Task: estimate the HISS result for SC16 gallium(III) arsenide (Pa-3).
Answer: V/N 20.7 Å³/atom
Experimentally, GaAs (F-43m) has a volume of 22.59 Å³/atom (diffraction).

Q: What does Stillinger-Weber (force field) give for trigonal CdZn3S3Te (P3m1) (at 2 GPa) (remark: without LO-TO splitting)?
A: The top zone-centre optical mode is 454 1/cm.

Q: What does r2SCAN meta-GGA give for monoclinic W7Cu (C2/m) (on the lattice of W7Ag)?
A: The DOS within ~0.2 eV of EF is 0.442 states/eV per atom.

Task: estimate the EAM (force field) result for orthorhombic Pt2Al (Cmc21) (remark: doubtful: it relaxed to a cell whose proportions differ from the given one's by over 8%).
Answer: V/N 15.5 Å³/atom

Task: estimate the r2SCAN meta-GGA result for orthorhombic Cu2HgSnSe2Te2 (Fmm2) (+0.5% uniaxial strain along [010]).
Answer: V/N 27.5 Å³/atom

Task: estimate the MACE-MPA-0 (machine-learned potential) result for Hf5ZrO6 (P-6).
Answer: isotropic shear modulus μ (Hill approximation) 48.15 GPa, modulus of elasticity (Hill average) 131.8 GPa, Γ-point frequency of the computational cell's topmost phonon branch 476.5 1/cm, E_mix (ref. ZrO and HfO, both P-62m) -0.265 meV per atom, νH 0.369 and aggregate compressional wave velocity VP 4.457 km/s

Q: What does r2SCAN meta-GGA give for tetragonal BeO (beryllia) (P42/mnm) (-1.2% biaxial strain in the (100) plane)?
A: The V/N is 7.0 Å³/atom.
Measurements on unstrained BeO (P42/mnm) find a volume of 6.97 Å³/atom (diffraction).

Q: What does DFT (PBEsol) give for CdCu6In (P-6m2)?
A: The lowest optical-branch frequency at the BZ center (negative for an imaginary mode) is 77.84 1/cm, the ρab (phonon-limited, 300 K) is 6.098 μΩ cm, the ρc (phonon-limited, 300 K) is 4.022 μΩ cm, the electron-phonon mass enhancement parameter λ is 0.266 and the 300 K electron mean free path is 18.80 nm.

Task: estimate the AM05 result for trigonal SrCuO6I (P312) (+1.5% uniaxial strain along [1-100]) (remark: doubtful).
Answer: V/N 14.0 Å³/atom

Q: What does DFT (PBEsol) give for BaCaAg2Bi2 (C2/m)?
A: The V/N is 28.5 Å³/atom.

Q: What does HSE06 hybrid DFT give for Na2ZnSiS2Se2 (Fmm2)?
A: The E_f is -0.93 eV atom⁻¹.

Q: What does DFT (PBEsol) give for hexagonal BaSnTe (P-6m2)?
A: The K0 is 35 GPa.